First-principles data

According to PBEsol, germanium(IV) oxide (GeO2) (Ima2) has a calculated smallest direct gap of 3.774 eV. As measured, GeO2 (rutile, P42/mnm) has a band gap of 4.68 eV (10 K, optical absorption).
According to rVV10, Pb3Zn2Se5 (R3m) has a mean atomic volume of 29 A^3/atom.
At the r2SCAN level, CsKMg2As2 (P4mm) shows a mean atomic volume of 30 A^3/atom.
At the SevenNet-0 (machine-learned potential) level, Al4Ga2P5As (P3m1) shows a single-crystal elastic constant C44 of 27.68 GPa, a Hill-averaged Poisson ratio of 0.323, a hardness (Vickers, empirical estimate) of 4.717 GPa, a speed of sound (longitudinal, polycrystalline) of 6.207 km s⁻¹, a S-wave velocity of the polycrystalline material of 3.172 km s⁻¹ and a Debye temperature from elastic constants of 381.9 K.
According to TASK, Sb2O2S (C2/c) has a hole eff. mass (directional harmonic avg.) of 1.100 m₀.
At the HSE06 level, indium orthovanadate-III shows an a-axis lattice constant of 5.720 angstrom, a b lattice parameter of 8.582 angstrom, a c of 6.661 angstrom, a volumetric mass density of 4.668 g/cc, a ⟨d_NN⟩ of 1.766 angstrom and a shortest O–X distance (X in the first shell) of 1.643 angstrom. As measured, it has a = 5.733, b = 8.501, c = 6.559 Å (powder XRD, on the paper's own axes). As measured, InVO4 (phase not stated) has a density of 4.61 g/cm³ (crystalline phase).
According to HSE06, RhKTe2 (C2/m) has a max. Γ phonon freq. (computed cell) of 208.9 cm^-1.
According to r2SCAN+D3(BJ), cubic YOH (F-43m) has a max. Γ phonon freq. (computed cell) of 1103 cm^-1.
According to PBE0, ScAgFr2Br2Cl4 (I4/mmm) has a calculated smallest direct gap of 5.369 eV.
At the PET-OMAD-S (machine-learned potential) level, InGa2BSb3P (Cm) shows a bulk elastic modulus of 56 GPa.
According to LDA, AlRuMo6 (Pm-3) has a mean atomic volume of 15 A^3/atom.
At the HSE06 level, CoMgO2 (P4/mmm) (remark: not the ground state; doubtful) shows a calculated electronic band gap of 1.3 eV.
At the r2SCAN level, Ca2Au2SeTeF2 (P4mm) shows a calculated smallest direct gap of 0.700 eV.
At the r2SCAN level, Y3Sc5N8 (R-3m) (remark: without LO-TO splitting) shows a maximum zone-center phonon frequency (no LO-TO splitting) of 631 cm^-1.
According to PBEsol, InScN2 (R3m) ((0001) plane strained biaxially by -1%) (remark: without LO-TO splitting) has a maximum zone-center phonon frequency (no LO-TO splitting) of 593 cm^-1.
According to HSE06, GaCu2AgO4 (I-42m) has a net magnetization of 0.2 μ_B/atom.
At the r2SCAN level, Hg5SSeTe3 (R3m) (ε_[0001] = +1%, uniaxial) shows a mean atomic volume of 32 A^3/atom.
At the PET-OMat-S (machine-learned potential) level, Ni2InSi2 (I4/mmm) shows a single-crystal elastic constant C44 of 1.72 GPa and a Hill-averaged Poisson ratio of 0.461.
At the PET-OMat-S (machine-learned potential) level, Na2Rb3I5 (Immm) shows a bulk elastic modulus of 11 GPa.
At the HSE06 level, Fe2Co3Sn (P-3m1) shows a softest optical mode frequency at q = 0 (negative if unstable) of 162.1 cm^-1.
According to HSE06, FeNiS2 (P-4m2) (remark: doubtful: it includes the strain energy of another functional's geometry) has a ΔE_f of -0.5 eV/atom.
According to MS1, Zn5STe4 (I-4m2) has a hole eff. mass (directional harmonic avg.) of 0.233 m₀.
According to PET-MAD-S 1.6 (machine-learned potential), ZnMgO2 (P63mc) (pressure: 6 GPa) has a mean atomic volume of 11 A^3/atom.
According to BEEF-vdW, Cu3CdPd2 (P4/mmm) has a density of electronic states g(E) within roughly 0.2 eV on either side of the Fermi level of 0.304 states/eV per atom.